Crystal & Space group & Case & Functional & Result & measured \\
\hline
NaCl-type InAs & - & - & MACE-MPA-0 (machine-learned potential) & Hill shear modulus 26.87 GPa; Young's modulus (Voigt–Reuss–Hill average) 70.62 GPa; second-order elastic constant C$_{11}$ 123.1 GPa; second-order elastic constant C$_{12}$ 33.34 GPa; second-order elastic constant C$_{44}$ 18.81 GPa; Poisson's ratio (Voigt–Reuss–Hill average) 0.314 & InAs (F-43m): shear modulus 28 GPa, Young's modulus 74 GPa, Poisson's ratio 0.3 \\
Bi$_{2}$Se$_{2}$ICl & P3m1, #156 & superlattice period 1 + 1 & rev-vdW-DF2 & Hill shear modulus 12.19 GPa; Young's modulus (Voigt–Reuss–Hill average) 31.00 GPa; maximum phonon frequency at Γ (simulation cell) 191.6 1/cm; Poisson's ratio (Voigt–Reuss–Hill average) 0.272 & - \\
Y2CdAg & Fm-3m & - & PET-OMAD-S (machine-learned potential) & Hill shear modulus 21.96 GPa; Young's modulus (Voigt–Reuss–Hill average) 59.05 GPa; second-order elastic constant C$_{11}$ 78.55 GPa; second-order elastic constant C$_{12}$ 55.78 GPa; second-order elastic constant C$_{44}$ 34.01 GPa; maximum phonon frequency at Γ (simulation cell) 147.6 1/cm & - \\
V$_{2}$Ru$_{3}$Ir$_{3}$ & R$\bar{3}$m, #166 & superlattice period 1 + 1 & MACE-MPA-0 (machine-learned potential) & Hill shear modulus 179.0 GPa; Young's modulus (Voigt–Reuss–Hill average) 449.8 GPa; Poisson's ratio (Voigt–Reuss–Hill average) 0.257; longitudinal wave velocity of the polycrystalline aggregate 6.136 km s⁻¹; polycrystalline shear wave velocity 3.512 km s⁻¹; elastic-constant Debye temperature T$_{D}$ 481.5 K & - \\
TiTaV2Ge2 & P4mm & - & PET-OMat-S (machine-learned potential) & Hill shear modulus 55.75 GPa; Young's modulus (Voigt–Reuss–Hill average) 150.7 GPa; second-order elastic constant C$_{11}$ 205.3 GPa; second-order elastic constant C$_{12}$ 193.3 GPa; second-order elastic constant C$_{13}$ 99.21 GPa; second-order elastic constant C$_{33}$ 324.6 GPa & - \\
CuO & P4$_{2}$/mmc, #131 & - & MACE-MPA-0 (machine-learned potential) & Hill shear modulus 26.76 GPa; Young's modulus (Voigt–Reuss–Hill average) 75.20 GPa; second-order elastic constant C$_{11}$ 175.9 GPa; second-order elastic constant C$_{12}$ 72.95 GPa; second-order elastic constant C$_{13}$ 110.2 GPa; second-order elastic constant C$_{33}$ 321.6 GPa & CuO (C2/c): shear modulus 47 GPa (polycrystal, measured elastic data extrapolated to full density), Young's modulus 125 GPa (polycrystal, measured elastic data extrapolated to full density) \\
ZnCdC$_{2}$N$_{4}$ & R$\bar{3}$m, #166 & superlattice period 1 + 1 & GGA-PBEsol & Hill shear modulus 23.86 GPa; Young's modulus (Voigt–Reuss–Hill average) 66.69 GPa; second-order elastic constant C$_{11}$ 120.4 GPa; second-order elastic constant C$_{12}$ 75.53 GPa; second-order elastic constant C$_{13}$ 86.54 GPa; second-order elastic constant C$_{33}$ 335.3 GPa & - \\
Mo$_{4}$IrRhCo$_{2}$ & P4/mmm, #123 & superlattice period 1 + 1 & PET-OMat-S (machine-learned potential) & Hill shear modulus 114.4 GPa; Young's modulus (Voigt–Reuss–Hill average) 298.6 GPa; Poisson's ratio (Voigt–Reuss–Hill average) 0.305; longitudinal wave velocity of the polycrystalline aggregate 5.860 km s⁻¹; polycrystalline shear wave velocity 3.104 km s⁻¹; elastic-constant Debye temperature T$_{D}$ 429.3 K & - \\
SnGeS$_{4}$ & I$\bar{4}$, #82 & superlattice period 1 + 1 & MACE-MPA-0 (machine-learned potential) & Hill shear modulus 11.03 GPa; Young's modulus (Voigt–Reuss–Hill average) 27.38 GPa; maximum phonon frequency at Γ (simulation cell) 352.8 1/cm; Poisson's ratio (Voigt–Reuss–Hill average) 0.241; longitudinal wave velocity of the polycrystalline aggregate 3.158 km s⁻¹; polycrystalline shear wave velocity 1.845 km s⁻¹ & - \\
zinc-blende HgSe & F-43m & - & Stillinger-Weber (force field) & Hill shear modulus 18.81 GPa; Young's modulus (Voigt–Reuss–Hill average) 50.32 GPa; second-order elastic constant C$_{11}$ 70.47 GPa; second-order elastic constant C$_{12}$ 42.16 GPa; second-order elastic constant C$_{44}$ 22.76 GPa; Poisson's ratio (Voigt–Reuss–Hill average) 0.338 & shear modulus 14.8 GPa (isotropic average of measured elastic constants), C11 69 GPa (0 K, 10 MHz ultrasonic pulse-echo), C12 46.4 GPa (ultrasonic), C44 22 GPa (at 300 K, by pulse-echo sound-velocity measurements), Poisson's ratio 0.361 (isotropic average of measured elastic constants) \\
Ru2BiSb & P21/c & 2 + 2 superlattice & SevenNet-0 (machine-learned potential) & Hill shear modulus 26.79 GPa; Young's modulus (Voigt–Reuss–Hill average) 74.90 GPa; Poisson's ratio (Voigt–Reuss–Hill average) 0.398; longitudinal wave velocity of the polycrystalline aggregate 3.765 km s⁻¹; polycrystalline shear wave velocity 1.549 km s⁻¹; elastic-constant Debye temperature T$_{D}$ 192.9 K & - \\
Ag$_{2}$SnAsP & P2/m, #10 & superlattice period 1 + 1 & SevenNet-0 (machine-learned potential) & Hill shear modulus 16.03 GPa; Young's modulus (Voigt–Reuss–Hill average) 43.85 GPa; Poisson's ratio (Voigt–Reuss–Hill average) 0.368; longitudinal wave velocity of the polycrystalline aggregate 3.377 km s⁻¹; polycrystalline shear wave velocity 1.543 km s⁻¹; elastic-constant Debye temperature T$_{D}$ 185.5 K & - \\